{"formula": "BiCdAsBr2", "sg": "P3m1", "xc": "DFT (r2SCAN)", "effective hole mass m_h* along the direction of largest mass [m_e]": 0.70, "hole density-of-states effective mass [m_e]": 2.96, "separation ΔE between the top valence band and the next lower band at the hole band edge [eV]": 0.00, "minimum VB1–VB2 splitting over states near the VBM [eV]": 0.00, "average in-plane hole effective mass [m_e]": 0.67}
{"formula": "phenacite-type Ge3N4", "xc": "DFT (PBEsol)", "effective hole mass m_h* along the direction of largest mass [m_e]": 7.81, "hole density-of-states effective mass [m_e]": 5.49, "separation ΔE between the top valence band and the next lower band at the hole band edge [eV]": 0.24, "minimum VB1–VB2 splitting over states near the VBM [eV]": 0.00}
{"formula": "chalcopyrite CdGeAs2", "sg": "I-42d", "expt.": "hole mass 0.3 m_e (chalcopyrite, 300 K)", "xc": "r2SCAN+rVV10", "effective hole mass m_h* along the direction of largest mass [m_e]": 0.35, "separation ΔE between the top valence band and the next lower band at the hole band edge [eV]": 0.24, "minimum CB to CB+1 separation ΔE_min around the CBM [eV]": 1.16, "minimum VB1–VB2 splitting over states near the VBM [eV]": 0.15, "average effective mass of the heavier carrier [m_e]": 0.17, "contrast in directionality between electrons and holes": 2.3}
{"formula": "Ba2AuO3 (barium gold oxide)", "sg": "C2/m", "xc": "DFT (r2SCAN)", "effective hole mass m_h* along the direction of largest mass [m_e]": 34.86, "separation ΔE between the top valence band and the next lower band at the hole band edge [eV]": 0.51, "minimum CB to CB+1 separation ΔE_min around the CBM [eV]": 0.40, "minimum VB1–VB2 splitting over states near the VBM [eV]": 0.26, "absolute CBM offset between spin channels [eV]": 0.00, "splitting between the spin-up and spin-down valence band maxima [eV]": 0.00}
{"formula": "HgAsO3", "sg": "P-31m", "xc": "r2SCAN+rVV10", "effective hole mass m_h* along the direction of largest mass [m_e]": 1.83, "separation ΔE between the top valence band and the next lower band at the hole band edge [eV]": 0.97, "minimum CB to CB+1 separation ΔE_min around the CBM [eV]": 3.61, "minimum VB1–VB2 splitting over states near the VBM [eV]": 0.79}
{"formula": "CsHgScI6 (cesium mercury scandium iodide)", "sg": "F-43m", "xc": "r2SCAN+rVV10", "effective hole mass m_h* along the direction of largest mass [m_e]": 1.21, "separation ΔE between the top valence band and the next lower band at the hole band edge [eV]": 0.00, "minimum CB to CB+1 separation ΔE_min around the CBM [eV]": 1.79, "minimum VB1–VB2 splitting over states near the VBM [eV]": 0.00}
{"formula": "ZnTe (zinc telluride)", "expt.": "hole mass 0.65 m_e (zincblende)", "xc": "r2SCAN+rVV10", "effective hole mass m_h* along the direction of largest mass [m_e]": 0.49, "separation ΔE between the top valence band and the next lower band at the hole band edge [eV]": 0.00, "minimum CB to CB+1 separation ΔE_min around the CBM [eV]": 2.78, "minimum VB1–VB2 splitting over states near the VBM [eV]": 0.00, "absolute CBM offset between spin channels [eV]": 0.00, "splitting between the spin-up and spin-down valence band maxima [eV]": 0.00}
{"formula": "SnI2", "sg": "Pmma", "xc": "DFT (r2SCAN)", "effective hole mass m_h* along the direction of largest mass [m_e]": 1.30, "separation ΔE between the top valence band and the next lower band at the hole band edge [eV]": 0.17, "minimum CB to CB+1 separation ΔE_min around the CBM [eV]": 0.95, "minimum VB1–VB2 splitting over states near the VBM [eV]": 0.01, "r2SCAN-calculated average conduction-band effective mass parallel to the layers [m_e]": 0.15}
{"formula": "ThNCl", "sg": "P4/nmm", "xc": "r2SCAN+rVV10", "remark": "or more", "effective hole mass m_h* along the direction of largest mass [m_e]": 50}
{"formula": "Tl3VO4 (thallium vanadium oxide)", "sg": "P-3", "xc": "r2SCAN+rVV10", "effective hole mass m_h* along the direction of largest mass [m_e]": 1.30, "separation ΔE between the top valence band and the next lower band at the hole band edge [eV]": 0.30, "minimum CB to CB+1 separation ΔE_min around the CBM [eV]": 0.01, "minimum VB1–VB2 splitting over states near the VBM [eV]": 0.15, "absolute CBM offset between spin channels [eV]": 0.00, "splitting between the spin-up and spin-down valence band maxima [eV]": 0.00}
{"formula": "Ac3GaO6 (actinium gallium oxide)", "sg": "Cmc2_1", "xc": "DFT (r2SCAN)", "effective hole mass m_h* along the direction of largest mass [m_e]": 16.55, "separation ΔE between the top valence band and the next lower band at the hole band edge [eV]": 0.09, "minimum CB to CB+1 separation ΔE_min around the CBM [eV]": 1.35, "minimum VB1–VB2 splitting over states near the VBM [eV]": 0.01, "absolute CBM offset between spin channels [eV]": 0.00, "splitting between the spin-up and spin-down valence band maxima [eV]": 0.00}
{"formula": "Zn3WN4 (zinc tungsten nitride)", "sg": "Pmn2_1", "xc": "DFT (r2SCAN)", "effective hole mass m_h* along the direction of largest mass [m_e]": 1.76, "separation ΔE between the top valence band and the next lower band at the hole band edge [eV]": 0.52, "minimum CB to CB+1 separation ΔE_min around the CBM [eV]": 0.00, "minimum VB1–VB2 splitting over states near the VBM [eV]": 0.42}
{"formula": "Ba2Mn2SbAsF2", "sg": "Pmma", "xc": "DFT (r2SCAN)", "remark": "or more", "effective hole mass m_h* along the direction of largest mass [m_e]": 50}
{"formula": "ZrGeTe4", "sg": "Cmc2_1", "xc": "r2SCAN+rVV10", "effective hole mass m_h* along the direction of largest mass [m_e]": 0.84, "separation ΔE between the top valence band and the next lower band at the hole band edge [eV]": 0.24, "minimum CB to CB+1 separation ΔE_min around the CBM [eV]": 0.00, "minimum VB1–VB2 splitting over states near the VBM [eV]": 0.14, "minimum in-plane hole mass m_h* [m_e]": 0.31, "valence-band effective mass ratio of the heaviest to the lightest in-plane direction": 2.7}
{"formula": "CaAl2As2", "sg": "R-3m", "xc": "r2SCAN+rVV10", "effective hole mass m_h* along the direction of largest mass [m_e]": 0.53, "separation ΔE between the top valence band and the next lower band at the hole band edge [eV]": 1.52, "minimum CB to CB+1 separation ΔE_min around the CBM [eV]": 0.24, "minimum VB1–VB2 splitting over states near the VBM [eV]": 1.42, "average effective mass of the heavier carrier [m_e]": 0.35, "contrast in directionality between electrons and holes": 31.8}
{"formula": "thenardite-type Cd2SiO4", "xc": "DFT (r2SCAN)", "effective hole mass m_h* along the direction of largest mass [m_e]": 4.18, "separation ΔE between the top valence band and the next lower band at the hole band edge [eV]": 0.12, "minimum CB to CB+1 separation ΔE_min around the CBM [eV]": 3.57, "minimum VB1–VB2 splitting over states near the VBM [eV]": 0.00}
{"formula": "Ag2BrCl", "sg": "Amm2", "xc": "DFT (r2SCAN)", "effective hole mass m_h* along the direction of largest mass [m_e]": 5.78, "separation ΔE between the top valence band and the next lower band at the hole band edge [eV]": 0.25, "minimum CB to CB+1 separation ΔE_min around the CBM [eV]": 2.35, "minimum VB1–VB2 splitting over states near the VBM [eV]": 0.21}
{"formula": "Tl3SbS3", "sg": "R3m", "expt.": "hole mass 0.196 m_e (light holes, 10 K, from exciton line shapes in wavelength-modulated reflection)", "xc": "DFT (r2SCAN)", "effective hole mass m_h* along the direction of largest mass [m_e]": 1.52, "separation ΔE between the top valence band and the next lower band at the hole band edge [eV]": 0.00, "minimum CB to CB+1 separation ΔE_min around the CBM [eV]": 0.26, "minimum VB1–VB2 splitting over states near the VBM [eV]": 0.00, "average effective mass of the heavier carrier [m_e]": 1.03}
{"formula": "Ba2BiTaO6", "sg": "C2/m", "xc": "DFT (r2SCAN)", "effective hole mass m_h* along the direction of largest mass [m_e]": 0.49, "hole density-of-states effective mass [m_e]": 0.84, "separation ΔE between the top valence band and the next lower band at the hole band edge [eV]": 1.69, "minimum VB1–VB2 splitting over states near the VBM [eV]": 1.44}
{"formula": "Cs2PdI6", "sg": "I4/mmm", "xc": "r2SCAN+rVV10", "effective hole mass m_h* along the direction of largest mass [m_e]": 1.46, "separation ΔE between the top valence band and the next lower band at the hole band edge [eV]": 0.00, "minimum CB to CB+1 separation ΔE_min around the CBM [eV]": 0.83, "minimum VB1–VB2 splitting over states near the VBM [eV]": 0.00, "largest effective mass of either carrier type along any direction [m_e]": 1.46, "larger of the electron and hole density-of-states effective masses [m_e]": 3.18}
{"formula": "Cu2ICl", "sg": "I-42d", "xc": "r2SCAN+rVV10", "effective hole mass m_h* along the direction of largest mass [m_e]": 1.44, "separation ΔE between the top valence band and the next lower band at the hole band edge [eV]": 0.00, "minimum CB to CB+1 separation ΔE_min around the CBM [eV]": 1.80, "minimum VB1–VB2 splitting over states near the VBM [eV]": 0.00}
{"formula": "BeCN2", "sg": "Pc", "xc": "r2SCAN+rVV10", "effective hole mass m_h* along the direction of largest mass [m_e]": 7.57, "separation ΔE between the top valence band and the next lower band at the hole band edge [eV]": 0.87, "minimum CB to CB+1 separation ΔE_min around the CBM [eV]": 4.42, "smallest direct gap between the top two valence bands near the band edge [eV]": 0.78}
{"formula": "SrLu2Po4", "sg": "P2/m", "xc": "r2SCAN+rVV10", "effective hole mass m_h* along the direction of largest mass [m_e]": 1.07, "separation ΔE between the top valence band and the next lower band at the hole band edge [eV]": 0.04, "minimum CB to CB+1 separation ΔE_min around the CBM [eV]": 1.18, "minimum VB1–VB2 splitting over states near the VBM [eV]": 0.00}
{"formula": "In2GaSbSe3", "sg": "P3m1", "xc": "r2SCAN+rVV10", "remark": "or more", "effective hole mass m_h* along the direction of largest mass [m_e]": 50}